DFT results

DFT-PBE predicts that ZrO2 (P42/nmc) (+1.2% biaxial strain in the (001) plane) (remark: without LO-TO splitting) has a highest Γ-point phonon frequency of 607 cm⁻¹. Experimentally, unstrained ZrO2 (tetragonal, P42/nmc) has a highest zone-centre phonon of 648 cm⁻¹ (powder, Raman spectroscopy).
PET-OMat-S (machine-learned potential) predicts that SnSi2Ge3 (I-4m2) (-0.75% biaxial strain in the (001) plane) (remark: without LO-TO splitting) has a highest Γ-point phonon frequency of 375 cm⁻¹.
PBE+D3(BJ) gives a nanosheet of tin disulfide (+3% biaxial strain in its plane) (remark: without LO-TO splitting) a highest Γ-point phonon frequency of 332 cm⁻¹.
rigid-ion Morse (force field) gives BaAl2ZrO6 (No. 123) (remark: without LO-TO splitting) a highest Γ-point phonon frequency of 883 cm⁻¹.
PW91 predicts that ScInO3 (No. 161) (remark: without LO-TO splitting) has a highest Γ-point phonon frequency of 612 cm⁻¹.
DFT-PBE predicts that ZnLa2P2Te (No. 187) (remark: without LO-TO splitting) has a highest Γ-point phonon frequency of 417 cm⁻¹.
PET-OMat-S (machine-learned potential) predicts that Mo2Co3Ni3 (No. 47) (remark: without LO-TO splitting) has a highest Γ-point phonon frequency of 240 cm⁻¹.
GFN1-xTB (tight binding) predicts that Mo3ReS8 (Imm2) (remark: doubtful: it relaxed to a cell whose proportions differ from the given one's by over 8%; without LO-TO splitting) has a highest Γ-point phonon frequency of 402 cm⁻¹.
r2SCAN+D4 gives Mg2SiO4 (Fd-3m) (remark: without LO-TO splitting) a highest Γ-point phonon frequency of 838 cm⁻¹. In the lab, it shows a highest zone-centre phonon of 837 cm⁻¹ (spinel, powder, micro-Raman).
DFT-PBEsol gives Al2NP (No. 156) (remark: without LO-TO splitting) a highest Γ-point phonon frequency of 642 cm⁻¹.
EAM (force field) predicts that AuAg (No. 123) (remark: without LO-TO splitting) has a highest Γ-point phonon frequency of 157 cm⁻¹.
MACE-MPA-0 (machine-learned potential) predicts that ordered Cd2In0.5Ga0.5O3 (No. 10) (remark: without LO-TO splitting) has a highest Γ-point phonon frequency of 420 cm⁻¹.
DFT-PBEsol gives LiFeN (No. 186) (-1.5% uniaxial strain along [0001]) (remark: without LO-TO splitting) a highest Γ-point phonon frequency of 752 cm⁻¹.
DFT-PBEsol gives rock-salt sodium fluoride (No. 225) (remark: without LO-TO splitting) a highest Γ-point phonon frequency of 240 cm⁻¹. In the lab, it shows a highest zone-centre phonon of 250.5 cm⁻¹.
MACE-MPA-0 (machine-learned potential) gives a nanosheet of Pd5AlI2 (remark: without LO-TO splitting) a highest Γ-point phonon frequency of 244 cm⁻¹.
LAK gives a sheet of WTe2 (remark: without LO-TO splitting) a highest Γ-point phonon frequency of 245 cm⁻¹.